Calculated properties

DFT-r2SCAN gives La2ScAu3Ge4 [P-4m2, #115] an electrons per atom (filled shells, Au 5d) of 9.5, a band centre from the Fermi level (filled shells, Au 5d) of -5.57 eV, an electrons per atom (filled shells, Ge 4s) of 1.5, a band centre from the Fermi level (filled shells, Ge 4s) of -8.80 eV, an electrons per atom (filled shells, Ge 4p) of 3.0 and a band centre from the Fermi level (filled shells, Ge 4p) of -3.29 eV.
DFT-r2SCAN predicts that Cr2GaC [P63/mmc, #194] has a shear modulus of 94.5 GPa, a Young's modulus of 232 GPa, a Poisson ratio of 0.23, a density of 6.50 g/cm³, a hydrostatic bulk modulus of 143 GPa and a universal anisotropy index of 0.04. Measurements on Cr2GaC (P63/mmc) find a density of 6.81 g/cm³ (theoretical density from lattice parameters) and a bulk modulus of 188 GPa (powder, synchrotron XRD in a diamond anvil cell to 50 GPa).
DFT-r2SCAN predicts that Ti8C5O3 [R-3m, #166] has a width of hyperbolic range of 0.00 eV and a mean interband ε2 from 800 to 2500 nm of 19.
DFT-r2SCAN gives Ti4FeIr [P4/mmm] an absorption of a small sphere in water (400 to 700 nm) of 9.9 μm²/μm³ and an absorption of a small sphere in water (700 to 1350 nm) of 3.6 μm²/μm³.
DFT-r2SCAN predicts that ZrSi2 [Pnma, #62] has a resistivity times mean free path along worst axis of 55.3 ×10⁻¹⁶ Ω m².
DFT-r2SCAN predicts that V4P3 [C2/m, #12] has an electrons per atom (filled shells, V 3d) of 4.1, a band centre from the Fermi level (filled shells, V 3d) of -2.20 eV, an electrons per atom (filled shells, P 3p) of 3.8 and a band centre from the Fermi level (filled shells, P 3p) of -4.38 eV.
r2SCAN+rVV10 predicts that LuAgTe2 [P-3m1, #164] has an energy of formation of -1.0 eV per atom.
r2SCAN+U+rVV10 predicts that Ag6CuCl8 [P-1, #2] has a field gradient Vzz (Cu) of -10.7 ×10²¹ V/m², a field gradient's asymmetry (Cu) of 0.03, a quadrupole coupling size (Cu) of 57.1 MHz and a highest NQR line (Cu) of 28.6 MHz.
DFT-r2SCAN predicts that Ba3Mo2O9 [R-3c, #167] has an electrons per atom (filled shells, Ba 5p) of 5.9, a band centre from the valence band top (filled shells, Ba 5p) of -10.65 eV, an electrons per atom (filled shells, Mo 4d) of 3.4, a band centre from the valence band top (filled shells, Mo 4d) of -4.15 eV, an electrons per atom (filled shells, O 2p) of 5.0 and a band centre from the valence band top (filled shells, O 2p) of -2.17 eV.
r2SCAN shifted to the HSE06 gap gives K2Cu3As4O12 [C2/m, #12] a refractive index at long wavelengths of 1.83, an electronic permittivity of 3.35, a refractive index at 589 nm of 1.88, a birefringence at long wavelengths of 0.175, a birefringence at 589 nm of 0.207 and a Abbe number of 24.
DFT-r2SCAN predicts that YRu4P12 [Im-3] has an absorption of a small sphere in water (400 to 700 nm) of 5.7 μm²/μm³ and an absorption of a small sphere in water (700 to 1350 nm) of 1.6 μm²/μm³.
r2SCAN+rVV10 gives Fr4PtO4 [I4/m, #87] a sizes of spin moments (with spin-orbit coupling, Pt) of 0.58 μB, a sizes of spin moments (with spin-orbit coupling, O) of 0.23 μB and a net spin moment (with spin-orbit coupling) of 1.79 μB per formula unit.
DFT-r2SCAN gives ZrFeB4 [Pbam, #55] a field gradient Vzz (Zr) of -2.19 ×10²¹ V/m², a field gradient's asymmetry (Zr) of 0.08, a quadrupole coupling size (Zr) of 9.33 MHz, a highest NQR line (Zr) of 2.80 MHz, a field gradient Vzz (Fe) of 0.57 ×10²¹ V/m² and a field gradient's asymmetry (Fe) of 0.42.
r2SCAN+rVV10 predicts that La2PdSb2 [P63mc] has a sunlight absorbed by an opaque piece of 56 %, a daylight through a 10 nm film of 36 %, a width of hyperbolic range of 0.00 eV and a mean interband ε2 from 800 to 2500 nm of 11.
DFT-r2SCAN gives Hf2V2C3 [C2/m] a quadrupole coupling size (V) of 8.89 MHz and a highest NQR line (V) of 1.87 MHz.
r2SCAN+U predicts that Cs2LiMnO4 [Cmc21, #36] has a bulk over shear modulus of 2.62, a longitudinal sound speed of 3.38 km/s, a transverse sound speed of 1.70 km/s, a mean sound speed of 1.90 km/s, a Debye temperature of 214 K and a minimum lattice thermal conductivity of 0.54 W/(m K).
DFT-r2SCAN predicts that Na4Sc3AsS8 [R-3m, #166] has an energy above hull of 29 meV/atom, a cohesive energy of 4.34 eV/atom and a density of 2.88 g/cm³.
DFT-r2SCAN predicts that Pd3AuP8 [R-3, #148] has a unscreened plasma energy of free electrons of 2.78 eV, a least unscreened plasma energy over polarisations of 2.67 eV, a lowest plasmon of 20.23 eV, a sunlight absorbed by an opaque piece of 48 %, a daylight through a 10 nm film of 16 % and a width of hyperbolic range of 0.00 eV.
DFT-r2SCAN predicts that Li2IrSi3 [P63/mmc] has a reflectance (450 nm) of 45 %, a reflectance (550 nm) of 47 %, a reflectance (633 nm) of 42 % and a reflectance (650 nm) of 40 %.
r2SCAN+rVV10 gives RbMgAsS3 [P21/m, #11] a hole density of states mass of 4.2 m_e, an effective density of valence states at 300 K of 2.2e+20 per cm³ and a distance to the next valence band of 0.09 eV.
DFT-r2SCAN predicts that SrPt [Cmcm, #63] has an elastic constant (C11) of 72.6 GPa, an elastic constant (C12) of 37.8 GPa, an elastic constant (C13) of 34.2 GPa, an elastic constant (C22) of 92.3 GPa, an elastic constant (C23) of 51.7 GPa and an elastic constant (C33) of 86.0 GPa.
DFT-r2SCAN predicts that TaNi4Ag [F-43m, #216] has an electrons per atom (filled shells, Ta 5d) of 4.1, a band centre from the Fermi level (filled shells, Ta 5d) of -3.13 eV, an electrons per atom (filled shells, Ni 3d) of 8.8, a band centre from the Fermi level (filled shells, Ni 3d) of -2.22 eV, an electrons per atom (filled shells, Ag 4d) of 9.7 and a band centre from the Fermi level (filled shells, Ag 4d) of -5.65 eV.
DFT-r2SCAN predicts that ScTi2AuN [P4/mmm, #123] has a net moment of 0.0 μB per atom.
r2SCAN+rVV10 predicts that C10H12FNO3 [P21, #4] has a calculated band gap of 4.2 eV.